Simulation summary

Calculations on TiSbTe4 (P4/mcc) with r2SCAN+rVV10 yield a theoretical density of 6.60 g/cc, a signed distance to the hull of all other phases (positive above) of 139 meV atom⁻¹, a cohesive energy E_c of 3.28 eV per atom and a N(E_F) of 0.57 per eV per atom.
Calculations on W26S53 (P1) with r2SCAN+D4 yield a magnetic moment of 0.00 μB per atom.
Calculations on the (110) strontium monotelluride surface (I-43m) with r2SCAN+rVV10 (remark: perhaps lowered by a distortion) yield a surface energy σ of 0.49 J m-2.
Calculations on InPaO4 (P2/c) with r²SCAN yield a bulk modulus B_0 of 129 GPa.
With r²SCAN, we obtain for ordered In0.8Al0.2N (P2_1) a magnetic moment of 0.00 μB per atom.
Calculations on rhombohedral tetraaluminium tricarbide (R-3m) with diffusion Monte Carlo on cohesion (with LDA's fixed nodes, against r2SCAN+rVV10) yield a change in cohesive energy on going from DFT to diffusion QMC of -0.17 eV per atom.
Calculations on the (10-1) NaAgSn2F10·2H2O surface (C2/m) with r²SCAN (remark: may be polar) yield a surface energy σ of 0.27 J m-2.
With r²SCAN, we obtain for Sr2LaSi (Pnma) a volume per atom of 37.9 Å^3/atom.
With r²SCAN, we obtain for InMo3N5 (P3m1) a formation enthalpy of -0.44 eV per atom.
Calculations on inverse trirutile V2WO6 with r2SCAN+U yield a magnetic moment of 0.00 μB per atom.
With PBEsol with spin-orbit coupling, we obtain for CaAgBi (Pnma) an E_inv (PBEsol, negative for inverted bands) of -0.60 eV.
Calculations on half-Heusler MgCuSb with GGA-PBEsol yield a shear modulus G of 41 GPa and a Young modulus of 103 GPa.
Calculations on the (311) Th2HfO6 surface (Pbcn) with r²SCAN yield a surface energy σ of 1.10 J m-2.
Calculations on Be4Ni3Al5O16 (P1) with HSE06 yield a formation enthalpy of -2.51 eV per atom.
With r²SCAN, we obtain for Li2Zn2GeO5 (Pnma) (spin polarisation off) a volume per atom of 11.2 Å^3/atom.
Calculations on ordered ZnSe0.875S0.125 (F-43m) with HSE06 yield a volume per atom of 22.7 Å^3/atom.
Calculations on Ti2Zn3Si (Cmcm) with GGA-PBEsol yield a theoretical density of 6.22 g/cc and a N(E_F) of 0.45 per eV per atom.
Calculations on YTaVFe3 (R3m) with GGA-PBEsol yield a magnetic moment of 0.00 μB per atom.
Calculations on Ni2PdF6 (P42/mnm) with r2SCAN+U yield a magnetic moment of 0.00 μB per atom.
Calculations on Cu5NiAl6Se10S2 (Pmm2) with r²SCAN (remark: the magnetic order is undecided) yield a maximum on-site magnetic moment of 0.91 μB, a saturation magnetic polarisation J_s of 0.02 T, a magnitude of the spin polarisation of the Fermi-level density of states of 100 % and a magnetic energy difference ΔE = E_other − E_FM (lowest-energy other order) of 0.0 meV per magnetic atom.
Calculations on BaLaYMnO6 (Cmcm) with r2SCAN+U yield a theoretical density of 5.84 g/cc.
With r²SCAN, we obtain for BaTaAg (Pmma) a volume per atom of 30.0 Å^3/atom.
With r²SCAN, we obtain for Ni2Pd9InSe2 (P4/mmm) a theoretical density of 10.12 g/cc, a signed distance to the hull of all other phases (positive above) of 43 meV atom⁻¹, a cohesive energy E_c of 4.06 eV per atom and a N(E_F) of 0.30 per eV per atom.
Calculations on Mn3Ru (Immm) with r²SCAN yield a bulk modulus B_0 of 128 GPa.
Calculations on the (102) Al2Ge2O7 surface (P2/m) with r²SCAN (remark: may be polar) yield a surface energy σ of 1.31 J m-2.
With GGA-PBEsol, we obtain for silver antimony disulfide (P4_122) a volume per atom of 20.8 Å^3/atom. In experiments on AgSbS2 (C2/c), the volume is 23.17 Å³/atom (diffraction).
With r²SCAN, we obtain for CaAg2HfO4 (C2/c) a magnetic moment of 0.00 μB per atom.
With r²SCAN, we obtain for the (112) Pd6CuCd5 surface (Immm) a surface energy σ of 1.29 J m-2.
With r2SCAN+rVV10, we obtain for BaZrNbSe5 (C2/m) (remark: the magnetic order is undecided) a maximum on-site magnetic moment of 0.24 μB, a saturation magnetic polarisation J_s of 0.01 T, a magnitude of the spin polarisation of the Fermi-level density of states of 25 % and a magnetic energy difference ΔE = E_other − E_FM (lowest-energy other order) of 3 meV per magnetic atom.
Calculations on Fe9(OH)27·5H2O (P1) with r2SCAN+U+rVV10 (remark: the magnetic order is undecided) yield a magnetic moment of 0.06 μB per atom.
Calculations on NaCa6Ni3O12 (C2) with r2SCAN+U yield a theoretical density of 4.19 g/cc and a signed distance to the hull of all other phases (positive above) of 22 meV atom⁻¹.
Calculations on Ge3Si (P3m1) with r²SCAN yield a formation enthalpy of 0.03 eV per atom.